First-principles data

[DD-r²SCANH] Si(HPO3)2 in P-3: calculated bandgap = 10.6 eV
[r2SCAN] MnP-type iron monoarsenide in Pnma: calculated bandgap = 0.0 eV; vs experimental value: band gap 0 eV (metallic, no gap)
[DD-r²SCANH with spin-orbit coupling] CsInO2 in P63/mmc: calculated bandgap = 4.6 eV
[HSE06] NbVO2F6 in Amm2: calculated bandgap = 3.9 eV
[HSE06] CdRh2Se4 in Fd-3m: calculated bandgap = 1.3 eV
[HSE06] rocksalt sodium hydride: calculated bandgap = 4.8 eV
[HSE06] minrecordite (CaZn(CO3)2): calculated bandgap = 6.2 eV
[LDA] NaLi2Au in Fm-3m: calculated bandgap = 0.0 eV
[HSE06] delafossite AgLuO2 in R-3m: calculated bandgap = 3.5 eV
[HSE06] RbBaInTe3 in Cmcm: calculated bandgap = 1.4 eV
[r²SCAN+rVV10] KBaAs in F-43m: calculated bandgap = 1.3 eV
[HSE06] SrCu2SiSe4 in Ama2: calculated bandgap = 2.4 eV
[HSE06] LiTl3Cl6 in Fm-3m: calculated bandgap = 3.0 eV
[r2SCAN] CaLaRh2Ge2 in Pmma: calculated bandgap = 0.0 eV
[r²SCAN+rVV10] CsPd3Bi2 in P-3m1: calculated bandgap = 0.0 eV
[HSE06] CsRbH2 in Fm-3m: calculated bandgap = 3.4 eV